Calculated properties

r2SCAN meta-GGA predicts that AlCmO3 (space group R-3c) has a lightest principal electron mass of 10 m_e, a heaviest principal electron mass of 17.54 m_e, a conduction-band density of states effective mass of 28.04 m_e, an energy separation to the next conduction band at the CBM of 0.12 eV, a closest approach in energy of the next band to the lowest conduction band in the vicinity of the CBM of 0.00 eV and an effective hole mass m$_{h}$* along the direction of smallest mass of 1.97 m_e.

r²SCAN+rVV10 gives trigonal Ta$_{2}$BBr$_{2}$ (space group P-3m1) a net magnetization of 0.0 μ_B/atom.

HSE06 hybrid DFT gives tetragonal Li$_{2}$ICl (space group P-4m2) a calculated band gap of 5.1 eV.

HSE06 hybrid DFT predicts that orthorhombic Al(SO$_{4}$)F (space group Pnna) has a formation enthalpy of -2.3 eV atom⁻¹.

r²SCAN+rVV10 gives USbAs (space group P4/nmm) a crystallographic density D$_{x}$ of 9.83 g cm⁻³, an E$_{compound}$ − E$_{competing}$ phases of 35 meV/atom, a cohesive energy of the solid of 4.68 eV atom⁻¹ and a density of states at the Fermi energy of 0.61 per eV per atom. Experiment gives it a density of 9.9 g/cm³ (Cu2Sb type, X-ray density, X-ray diffraction).

r²SCAN+U, with Eu²⁺ and U = 5 eV predicts that monoclinic Eu$_{3}$(BO$_{3}$)$_{2}$ (space group C2/m) has a r2SCAN+U energy of the lowest unoccupied 4f state of 12.3 eV and a top of the occupied 4f states (r2SCAN+U) of 2.2 eV.

r²SCAN+U+rVV10 gives tetragonal Sr$_{2}$FeO$_{4}$ (space group I4/mmm) (remark: the magnetic order is undecided) a net magnetization of 0.6 μ_B/atom.

r2SCAN meta-GGA gives CuCr3O8 (space group C2/m) a calculated E$_{g}$ (direct) of 0.53 eV.

r²SCAN+U predicts that FeNbI6 (space group C2) (remark: the magnetic order is undecided) has a highest magnetic moment on any atom of 3.60 μ_B, a spontaneous magnetization of 0.11 T and an energy of the lowest non-ferromagnetic order relative to the ferromagnetic state of -8 meV per magnetic atom.

r²SCAN linear response, Monte Carlo gives trigonal NiTcO$_{3}$ (space group P-31c) (transition: Néel) a T_N (linear response) of 852 K.

r2SCAN meta-GGA predicts that tetragonal BaTeO$_{4}$ (space group I4$_{1}$/a) has a crystallographic density D$_{x}$ of 5.34 g cm⁻³, an E$_{compound}$ − E$_{competing}$ phases of 56 meV/atom and a cohesive energy of the solid of 4.50 eV atom⁻¹.

r2SCAN meta-GGA predicts that Ra2ScNbO6 (space group Fm-3m) has a crystallographic density D$_{x}$ of 7.87 g cm⁻³, an E$_{compound}$ − E$_{competing}$ phases of -76 meV/atom and a cohesive energy of the solid of 6.37 eV atom⁻¹.

r2SCAN meta-GGA gives rhombohedral MgAu$_{2}$Sn$_{3}$Bi$_{3}$ (space group R3m) a shear modulus of 8 GPa and a modulus of elasticity in tension of 22 GPa.

r²SCAN+rVV10 gives orthorhombic Ta$_{3}$CoTe (space group Pmmn) a crystallographic density D$_{x}$ of 12.47 g cm⁻³, a cohesive energy of the solid of 6.34 eV atom⁻¹ and a density of states at the Fermi energy of 0.563 per eV per atom.

r2SCAN meta-GGA predicts that Sr(O2)2 (space group I4/mcm) has a formation enthalpy of -1.2 eV atom⁻¹.

r²SCAN+D3 predicts that monoclinic S$_{3}$Cl (space group C2/m) has an atomic volume of 26 A^3/atom.

r²SCAN+rVV10 predicts that triclinic Tl$_{2}$AgBSe$_{4}$ (space group P-1) has a crystallographic density D$_{x}$ of 7.02 g cm⁻³ and a cohesive energy of the solid of 3.38 eV atom⁻¹.

r²SCAN+U gives monoclinic Rb$_{2}$CoFeO$_{4}$ (space group C2) a highest magnetic moment on any atom of 3.65 μ_B, a spontaneous magnetization of 0.00 T and an energy of the lowest non-ferromagnetic order relative to the ferromagnetic state of -326 meV per magnetic atom.

r2SCAN meta-GGA gives monoclinic Nb$_{2}$VN$_{5}$ (space group C2/m) an atomic volume of 12 A^3/atom.

r2SCAN meta-GGA gives TiFe5 (space group F-43m) a calculated band gap of 0.0 eV.

r²SCAN+U predicts that FeMoO5P (space group P4_122) has an atomic volume of 12 A^3/atom.

r²SCAN+rVV10 gives cubic CrAsS (space group P2$_{1}$3) a crystallographic density D$_{x}$ of 5.07 g cm⁻³, an E$_{compound}$ − E$_{competing}$ phases of 64 meV/atom and a cohesive energy of the solid of 3.92 eV atom⁻¹.

DFT (PBE) predicts that orthorhombic La$_{2}$In$_{3}$Sn$_{3}$ (space group Pmmm) has an atomic volume of 28 A^3/atom.

r2SCAN meta-GGA predicts that cubic V$_{3}$PdC (space group Pm-3m) has a shear modulus of 121.5 GPa and a modulus of elasticity in tension of 305 GPa.

r2SCAN meta-GGA predicts that Au2Si2Tb (space group I4/mmm) has an atomic volume of 18 A^3/atom.

r²SCAN+rVV10 predicts that orthorhombic Li$_{2}$MnSe$_{2}$ (space group Fdd2) has an atomic volume of 21 A^3/atom.

r2SCAN meta-GGA predicts that chalcopyrite CuAlSe$_{2}$ has a crystallographic density D$_{x}$ of 4.77 g cm⁻³ and a cohesive energy of the solid of 3.89 eV atom⁻¹. As measured, it has a density of 4.7 g/cm³ (chalcopyrite).

HSEsol gives RaBaTi2Se6 (space group Pmn21) a calculated band gap of 0.2 eV.

r²SCAN+rVV10 gives Tl6SBr4 (space group P4/mnc) a crystallographic density D$_{x}$ of 7.55 g cm⁻³, an E$_{compound}$ − E$_{competing}$ phases of -12 meV/atom and a cohesive energy of the solid of 2.92 eV atom⁻¹.

HSE06 hybrid DFT gives β-MgH$_{2}$ (space group Pa-3) a calculated E$_{g}$ (direct) of 4.33 eV.

DFT (PBE) predicts that rhombohedral Mn$_{2}$O$_{3}$ (space group R-3) has a highest magnetic moment on any atom of 3.66 μ_B, a spontaneous magnetization of 0.00 T and an energy of the lowest non-ferromagnetic order relative to the ferromagnetic state of -112 meV per magnetic atom. Experimentally, Mn2O3 (Pbca) has an ordered moment of 3.5 μB (for Mn, 2 K, neutron powder diffraction).

DFT (PBE) predicts that hexagonal WMnB (space group P-62m) has a highest magnetic moment on any atom of 0.82 μ_B, a spontaneous magnetization of 0.00 T, a Fermi-level spin polarization magnitude of 0.0 % and an energy of the lowest non-ferromagnetic order relative to the ferromagnetic state of -13 meV per magnetic atom.